First-principles data

Crystal	Space group	System	Theory	Remark	Result	experiment
CsKPt2O4	Pm, monoclinic	-	BEEF-vdW	-	D(E) averaged from about 0.4 eV below to about 0.4 eV above EF 0.560 states/eV per atom	-
HfPd2Sn	-	film, in (110) orientation,, ~9 Å thick, outermost Hf replaced by Ti	GGA-PBEsol	-	average nearest-neighbor distance 2.686 Å; height difference Δz between the highest and lowest atoms 7.114 Å; nearest-neighbour separation between a substitutional atom and the host film 2.608 Å	-
Gd2Ge2O7	C2/m, monoclinic	-	SCAN+rVV10	-	net magnetic moment μ 1.3 μB/atom	-
Ir3Co	P-6m2, hexagonal	(11-20) facet, slab thickness = 6.7 Å	GGA-PBEsol	-	net magnetic moment μ 0.5 μB/atom	-
Ga4Al2P3Sb3	Pm, monoclinic	neutral point defect V(Sb) (next to 1 Al and 3 Ga), 24-atom supercell, referenced to the pure elements	SCAN+rVV10	doubtful: it includes the strain energy of another functional's geometry	E_form 2.8 eV	-
LiBr	P42/mnm, tetragonal	point defect S(Br), 1 out of 16	GGA-PBEsol	-	theoretical largest gap near EF 3.862 eV; theoretical HOMO-LUMO energy gap ΔEHL 0.561 eV	undoped LiBr (Fm-3m): band gap = 7.6 eV
Sr2Ru3O8	C2/m, monoclinic	-	GGA-PBEsol	-	D(E) averaged from about 0.4 eV below to about 0.4 eV above EF 0.698 states/eV per atom; spin polarization near the Fermi level -10.61 %; largest local magnetic moment (spin contribution) 0.649 μB	-
Ta4Pt	I4/m, tetragonal	neutral point defect Ta(Pt), Ta-rich limit, 25-atom supercell	PET-OMAD-S (machine-learned potential)	-	E_form -0.2 eV	-
SrLiAgO2	P-4m2, tetragonal	-	r²SCAN	-	formation energy per atom -1.7 eV/atom	-
CsCaHF2	P4/mmm, tetragonal	-	HISS	-	theoretical E_gap 6.1 eV	-
CoAl11	P-3m1	Pt substituting for Co, 1 in 4	GGA-PBEsol	-	lattice parameter a 2.829 Å; lattice constant c 27.06 Å; average distance from the dopant site to its 6 nearest neighbors 2.519 Å; per-atom volume change ΔV/V0 0.886 %	-
AuAg4In7	Amm2	neutral Ag vacancy, 24-atom cell, from the pure elements	HSE	doubtful: it includes the strain energy of another functional's geometry	E_form 0.4 eV	-
Ba2Rh3PdSb4	P-4m2, tetragonal	neutral point defect Sb(Rh) (5-fold site), 30 atoms per supercell	r²SCAN+SOC	-	D(E) averaged from about 0.4 eV below to about 0.4 eV above EF 0.545 states/eV per atom	-
CsCl-type AgCd	-	(110) facet, slab thickness = 11.7 Å	GGA-PBEsol	doubtful	D(E) averaged from about 0.2 eV below to about 0.2 eV above EF 0.370 states/eV per atom	-
LaYPdCu	F-43m, cubic	point defect Ni(Cu), 1 out of 8	r²SCAN	-	substitution energy E_sub -0.1 eV	-
VNbW2O10	P4mm, tetragonal	neutral point defect Vac(O) (next to 1 Nb and 1 W), 28 atoms per supercell	optPBE-vdW	-	total spin moment per cell 2.001 μB; largest local magnetic moment (spin contribution) 0.811 μB	-
Bi2Te3SeCl8	P1, triclinic	-	rev-vdW-DF2	-	mixing energy relative to BiTe2Cl4 and BiSe2Cl4 in the P-1 structure -6.388 meV atom⁻¹	-
Au2SnBi	Pmmn, orthorhombic	-	WC	-	D(E) averaged from about 0.2 eV below to about 0.2 eV above EF 0.407 states/eV per atom	-
TlHgCl3	Pnma, orthorhombic	(010) facet, slab thickness = 4.3 Å	GGA-PBEsol	-	theoretical Eg (direct) 3.087 eV	bulk TlHgCl3 (Pnma): band gap = 2.74 eV (single crystal, 292 K, optical absorption edge)
MgCo6SbAs3	P-6m2, hexagonal	neutral point defect Mg(Co) (4-fold site), 33-atom supercell, referenced to the pure elements	r²SCAN	-	E_form 0.8 eV	-
alpha-YAl3	-	point defect Si(Al), 1 out of 18	GGA-PBEsol	-	substitution energy E_sub -0.2 eV	-
IrPd2Te6	P-31m, trigonal	(10-10) facet, slab thickness = 6.2 Å	HISS	-	WF 5.2 eV	-
PtSSe	-	point defect I(Se) in a sheet, 1 out of 12	MACE-MPA-0 (machine-learned potential)	-	substitution energy E_sub 0.3 eV	-
LaNiBi	P63/mmc, hexagonal	point defect Pb(Bi), 1 out of 12	r²SCAN+SOC	doubtful: it includes the strain energy of another functional's geometry	substitution energy E_sub 0.5 eV	-